{"formula": "platinum (Pt)", "sg": "Fm-3m, cubic", "case": "at p = 3 GPa", "xc": "GGA-PBEsol", "average DOS within approximately ±0.2 eV of the Fermi level [states/eV per atom]": 1.740, "⟨vF⟩ [10⁵ m/s]": 4.435, "orientationally averaged unscreened plasma frequency [eV]": 8.980, "direction-averaged ρλ [10⁻¹⁶ Ω m²]": 3.423, "measured": "Pt (Fm-3m) at ambient pressure: plasma energy 5.1 eV"}
{"formula": "cubic Laves phase Zn2Hf", "xc": "GGA-PBEsol", "softest optical mode frequency at q = 0 (negative if unstable) [1/cm]": 91.86}
{"formula": "InBAlN3", "sg": "P3m1, trigonal", "xc": "BLYP", "hole effective mass mh* harmonically averaged over directions [m_0]": 0.571}
{"formula": "ordered W0.5Mo0.5S2", "sg": "P-6m2, hexagonal", "case": "(0001)-plane biaxial strain: -3%", "xc": "PET-OMAD-S+D3(BJ) (machine-learned potential)", "E(ε) − E(0) [meV atom⁻¹]": 30.69, "mean in-plane stress (negative in compression) [GPa]": -10.50}
{"formula": "La2BiAlO6", "sg": "P4/mmm", "xc": "r²SCAN", "E_form [eV per atom]": -2.55}
{"formula": "bismuth telluride (Bi2Te3)", "sg": "R-3m, rhombohedral", "case": "+2.4% equibiaxial strain in (0001), other strain components zero", "xc": "PBE+D3(BJ)", "E(ε) − E(0) [meV atom⁻¹]": 10.60, "mean in-plane stress (negative in compression) [GPa]": 1.995}
{"formula": "KLiH2Te2", "sg": "Pm", "xc": "HSE06@PBE", "calculated electronic band gap [eV]": 3.11}
{"formula": "K6ZnSe4", "sg": "P63mc", "case": "-1.5% biaxial strain in the (0001) plane", "xc": "GLLB-SC", "calculated electronic band gap [eV]": 4.51}
{"formula": "ScGaIn2Te6", "sg": "P-6m2, hexagonal", "xc": "MACE-MPA-0 (machine-learned potential)", "E_form [eV per atom]": -0.37}
{"formula": "MoCr2O9", "sg": "P4/mmm, tetragonal", "case": "at p = 2.5 GPa", "xc": "PET-MAD-S 1.6 (machine-learned potential)", "V/N [Å3/atom]": 12.2}
{"formula": "Cd2AsCl", "sg": "P-6m2", "xc": "DFT-LDA", "E_form [eV per atom]": -0.30}
{"formula": "Ge2CO2", "sg": "I-4m2", "case": "-1% biaxial strain in the (001) plane", "xc": "PBE+D3", "E(ε) − E(0) [meV atom⁻¹]": 2.207, "mean in-plane stress (negative in compression) [GPa]": -2.814}
{"formula": "γ-Nb4N3", "sg": "I4/mmm", "case": "+2% biaxial strain in the (001) plane", "xc": "GGA-PBEsol", "average DOS within approximately ±0.2 eV of the Fermi level [states/eV per atom]": 0.415, "E(ε) − E(0) [meV atom⁻¹]": 19.32, "mean in-plane stress (negative in compression) [GPa]": 12.77}
{"formula": "γ-cobalt orthosilicate", "case": "+2.4% equibiaxial strain in (110), other strain components zero", "xc": "GGA-PBEsol", "mean nearest-neighbour distance [Å]": 1.793, "shortest Co–neighbor distance in the first coordination shell [Å]": 2.093, "maximum first-shell bond length around cobalt [Å]": 2.131}
{"formula": "rock-salt rubidium bromide", "sg": "Fm-3m, cubic", "xc": "HSE", "calculated min. direct gap [eV]": 5.332, "measured": "optical gap 6.6 eV (lowest absorption peak)"}
{"formula": "wurtzite beryllium telluride", "case": "(0001)-plane biaxial strain: -0.75%", "xc": "vdW-DF-C09", "E(ε) − E(0) [meV atom⁻¹]": 1.680, "mean in-plane stress (negative in compression) [GPa]": -1.638}